{"formula": "orthorhombic ZrTiH2", "sg": "No. 47", "xc": "AM05", "calculated E_g [eV]": 0.00}
{"formula": "orthorhombic Ba2YInSe5", "sg": "No. 36", "case": "(001) in-plane biaxial strain of -0.5%", "xc": "PBEsol", "calculated E_g [eV]": 1.08, "measured": "unstrained Ba2YInSe5 (Cmc21): band gap = 2.31 eV (powder, diffuse reflectance)"}
{"formula": "orthorhombic Ge3Si2C", "sg": "No. 44", "case": "ε = +3% along [001], all other strain components zero", "xc": "GFN1-xTB (tight binding)", "calculated E_g [eV]": 0.00}
{"formula": "Al3P2As", "sg": "P3m1", "case": "-3.6% uniaxial strain along [0001], other dimensions held", "xc": "HSE06@PBE", "calculated E_g [eV]": 1.94}